{"formula": "Al7As2P2Sb3", "sg": "R3m", "xc": "r²SCAN", "reciprocal of the direction-averaged inverse hole effective mass [m_e]": 0.304}
{"formula": "CaCu2SiSe4", "sg": "I-42m", "xc": "r²SCAN", "a-axis length [Å]": 6.155, "lattice parameter c [Å]": 9.750, "ρ_calc [g/cm3]": 4.596, "average nearest-neighbor distance ⟨dNN⟩ [Å]": 2.397}
{"formula": "CuTe2", "sg": "Pnnm", "expt.": "CuTe2 (Pa-3): electron–phonon coupling constant 0.5 (by McMillan's formula, from Tc and the Debye temperature)", "xc": "PBEsol", "electron-phonon coupling parameter": 0.629, "300 K electron mean free path [nm]": 4.663}
{"formula": "CaSi2Zn", "sg": "R-3m", "xc": "r²SCAN", "ρ_calc [g/cm3]": 3.414, "average nearest-neighbor distance ⟨dNN⟩ [Å]": 2.654, "a-axis length [Å]": 4.197, "lattice parameter c [Å]": 15.46, "avg. NN distance at the Si site (3 neighbors) [Å]": 2.502}